Simulation summary

r2SCAN predicts that tetragonal ordered Cd0.5Zn0.5S (I-4m2) has a lattice constant a of 7.973 Å and a lattice constant c of 11.27 Å.
PBEsol predicts that monoclinic Al8IIn8S15 (Cm) has a lattice constant a of 13.24 Å, a lattice constant b of 11.82 Å and a lattice constant c of 10.33 Å.
r2SCAN predicts that a chromium-for-zirconium substitution in rock-salt NZr (12.5% Cr-doped) has a lattice constant a of 4.543 Å, a mean distance from the doped site to its 6 nearest neighbours of 2.188 Å and a change in volume per atom of -2.817 %.
HSE06 predicts that K2Mg2AsSb (P4mm) has a lattice constant a of 4.682 Å, a lattice constant c of 8.062 Å, a density of 3.040 g/cm³, a mean distance to the nearest neighbour of 3.043 Å and a mean distance from Sb to its 4 nearest neighbours of 2.883 Å.
r2SCAN gives orthorhombic ordered CdSe0.75Te0.25 (Amm2) a lattice constant a of 4.416 Å, a lattice constant b of 8.829 Å and a lattice constant c of 12.47 Å.
r2SCAN+rVV10 predicts that a niobium-for-molybdenum substitution (site 1 of 3) in monoclinic ordered W0.25Mo0.75S1.5Te0.5 (Pm) (site fraction 1/6) has a lattice constant a of 5.666 Å, a lattice constant b of 3.294 Å, a lattice constant c of 12.96 Å, a mean distance from the doped site to its 6 nearest neighbours of 2.539 Å and a change in volume per atom of 0.369 %.
HSE06 predicts that S substituting for O (site 3 of 7) in SrHgAs2O7 (P-1) (7.14% S) has a lattice constant a of 6.014 Å, a lattice constant c of 7.857 Å, a mean distance from the doped site to its nearest neighbour of 2.111 Å and a change in volume per atom of 7.083 %.
r2SCAN predicts that monoclinic Co4FeNi3 (Pm) has a lattice constant a of 4.272 Å, a lattice constant b of 2.481 Å, a lattice constant c of 8.267 Å, a density of 9.001 g/cm³, a mean distance to the nearest neighbour of 2.453 Å and a mean distance from Ni to its 12 nearest neighbours of 2.481 Å.
PBEsol predicts that Be substituting for B in Eu3B2O6 (R-3c) (1 in 8) has a lattice constant a of 8.942 Å, a lattice constant c of 12.19 Å, a mean distance from the doped site to its 3 nearest neighbours of 1.555 Å and a change in volume per atom of -0.500 %.
r2SCAN gives a germanium-for-nitrogen substitution (next to 3 Ga and 1 Sc) in trigonal Ga3In2N6Sc (P3m1) (site fraction 1/24) a lattice constant a of 3.381 Å, a lattice constant c of 16.57 Å, a mean distance from the doped site to its 4 nearest neighbours of 2.418 Å and a change in volume per atom of 3.023 %.
PBEsol predicts that AlB2-type B2Y has a lattice constant a of 3.273 Å and a lattice constant c of 3.825 Å. As measured, B2Y (P6/mmm) has a = 3.298, c = 3.843 Å (hexagonal).
r2SCAN predicts that hexagonal PtSiZr (P63mc) has a lattice constant a of 4.219 Å, a lattice constant c of 6.693 Å, a density of 10.12 g/cm³, a mean distance to the nearest neighbour of 2.583 Å and a shortest distance between two atoms of 2.515 Å.
r2SCAN predicts that triclinic LaNO2Ti (P1) has a lattice constant a of 5.553 Å, a lattice constant b of 5.556 Å and a lattice constant c of 7.988 Å.
PBEsol gives an iron-for-zinc substitution in monoclinic N6Zn (C2) (site fraction 1/4) a lattice constant a of 11.11 Å, a lattice constant b of 5.461 Å, a lattice constant c of 7.143 Å, a mean distance from the doped site to its 4 nearest neighbours of 1.981 Å and a change in volume per atom of -0.545 %.
r2SCAN+rVV10 predicts that a silver-for-tin substitution in 1T-Se2Sn (site fraction 1/9) has a lattice constant a of 3.857 Å, a lattice constant c of 5.938 Å, a mean distance from the doped site to its 6 nearest neighbours of 2.795 Å and a change in volume per atom of -2.939 %.
r2SCAN predicts that orthorhombic RhTi2 (Cmcm) has a lattice constant a of 3.112 Å, a lattice constant b of 13.36 Å, a lattice constant c of 4.390 Å, a density of 7.227 g/cm³, a mean distance to the nearest neighbour of 2.674 Å and a shortest distance between two atoms of 2.674 Å. Measurements on RhTi2 (phase not stated) find a density of 6.76 g/cm³.
r2SCAN gives cubic AlBa2O6Ru (Fm-3m) (remark: not the ground state) a lattice constant a of 7.898 Å.
r2SCAN gives hexagonal In2Ni6SbSn (P-6m2) a lattice constant a of 4.156 Å, a lattice constant c of 10.28 Å, a density of 8.878 g/cm³, a mean distance to the nearest neighbour of 2.475 Å and a shortest distance between two atoms of 2.399 Å.
r2SCAN gives trigonal Al3Cu2 (P-3m1) a lattice constant a of 4.098 Å, a lattice constant c of 4.992 Å, a density of 4.758 g/cm³, a mean distance to the nearest neighbour of 2.456 Å and a mean distance from Cu to its 11 nearest neighbours of 2.609 Å. Measurements on it find a = 4.106, c = 5.094 Å (powder).
r2SCAN gives trigonal Pd6Sb2Si (P31m) a lattice constant a of 6.939 Å and a lattice constant c of 3.550 Å.
r2SCAN predicts that tetragonal Cu2MoPt9 (P4/mmm) has a lattice constant a of 3.887 Å and a lattice constant c of 11.66 Å.
r2SCAN gives a germanium-for-gallium substitution in trigonal GaRu3Ti2 (P-3m1) (site fraction 1/6) a lattice constant a of 4.306 Å, a lattice constant c of 10.50 Å, a mean distance from the doped site to its 14 nearest neighbours of 2.796 Å and a change in volume per atom of -0.052 %.
r2SCAN gives orthorhombic BaHfS3 (Cmmm) a lattice constant a of 6.916 Å, a lattice constant b of 14.59 Å and a lattice constant c of 4.962 Å.
r2SCAN predicts that Al2CuO4 spinel has a lattice constant a of 8.071 Å. Experimentally, Al2CuO4 (Fd-3m) has a = 8.09 Å (H1_1 (spinel type), diffraction).